GGA-PBEsol run on Cu2GaAlO4 (Pnnm), -3% biaxial strain in the (001) plane finished: mean electron mass = 0.62 electron masses
LDA run on tetrataenite (NiFe), +1% uniaxial strain along [100], other dimensions held finished: density of states within about 0.2 eV of the Fermi level = 0.668 states/eV per atom, mean Fermi velocity = 4.328 10⁵ m/s, spin polarisation near the Fermi level = -46.15 %, largest spin moment on one atom = 2.591 μB [measured: unstrained Fe0.5Ni0.5 (alloy, Fm-3m): ordered moment 2.6 μB (for Fe, neutron diffraction and magnetometry)]
rev-vdW-DF2 run on MgGeN2 (P-6m2) finished: energy of formation = 0.53 eV per atom
EAM (force field) run on TaWMo2 (P2/m), +1% biaxial strain in the (001) plane finished: volume = 16.4 Å³ per atom
GGA-PBEsol run on delta3-MoN, -2% biaxial strain in the (0001) plane finished: lattice constant a = 5.568 Å, lattice constant c = 5.699 Å, density = 9.548 g/cm³, mean distance to the nearest neighbour = 2.126 Å, shortest distance from N to its first shell of neighbours = 2.111 Å, longest distance from N to its first shell of neighbours = 2.186 Å [measured: unstrained MoN (hexagonal): density 9.2 g/cm³ (298 K); unstrained MoN (hexagonal, P63mc): a = 5.725, c = 5.608 Å (superstructure cell with doubled axes)]
GGA-PBEsol run on Sb2WS6 (Aea2) finished: volume = 23.0 Å³ per atom
LDA run on InAl5N6 (P3m1) (remark: doubtful: it includes the strain energy of another functional's geometry) finished: energy of formation = -1.41 eV per atom
vdW-DF-cx run on Ag3SI (R3) finished: volume = 23.0 Å³ per atom [measured: volume 23.06 Å³/atom (diffraction)]
GGA-PBEsol run on MgNiPBr (Pmm2) finished: energy of formation = -0.37 eV per atom
HSE06@PBE run on cubic BP, -3% uniaxial strain along [111] finished: calculated band gap = 1.66 eV [measured: unstrained BP (F-43m): band gap 2.0 eV (300 K)]
MACE-MPA-0 (machine-learned potential) run on GeSi2 (I-4m2), +1% biaxial strain in the (001) plane, other dimensions held (remark: without LO-TO splitting) finished: top optical phonon = 380 cm⁻¹
MACE-MPA-0 (machine-learned potential) run on VTaO4 (Cmmm), at 20 GPa finished: volume = 10.6 Å³ per atom
PBE+U run on Li6V2O7 (C2/m) finished: energy of formation = -2.41 eV per atom
GGA-PBEsol run on SnGe2Te3 (P-3m1), +2% biaxial strain in the (0001) plane finished: strain normal to the (0001) plane = -1.729 %
r²SCAN run on ZrSnTe4 (P-3m1) finished: calculated band gap = 0.00 eV
CHGNet 0.3.0 (machine-learned potential) run on LaTaN2F2 (Cmc21), +3.38% shear strain between [001] and [010] finished: energy relative to the unstrained cell = 1.376 meV/atom, shear stress = 0.880 GPa
GGA-PBEsol run on FeCoPt (P3m1) (remark: doubtful) finished: net moment = 1.54 μB per atom
GFN1-xTB (tight binding) run on SnSi5Ge6 (C2) finished: calculated smallest direct gap = 0.517 eV
GGA-PBE run on D022 TaGa3, +1% biaxial strain in the (001) plane (remark: without LO-TO splitting) finished: top optical phonon = 202 cm⁻¹
GGA-PBE run on Ni3Cd4Sn3 (Im-3m) finished: lattice constant a = 9.230 Å
GGA-PBE run on Sr2HfRuO6 (P4/mmm), -2.4% biaxial strain in the (100) plane, other dimensions held finished: mean in-plane stress, positive in tension = -9.452 GPa
GFN1-xTB (tight binding) run on Ga3AlP3Sb (P3m1) finished: volume = 23.4 Å³ per atom
GGA-PBE run on ordered CdSe0.5Te0.5 (R3m) finished: volume = 33.0 Å³ per atom
Stillinger-Weber (force field) run on CdZnSeTe (P3m1) finished: volume = 27.8 Å³ per atom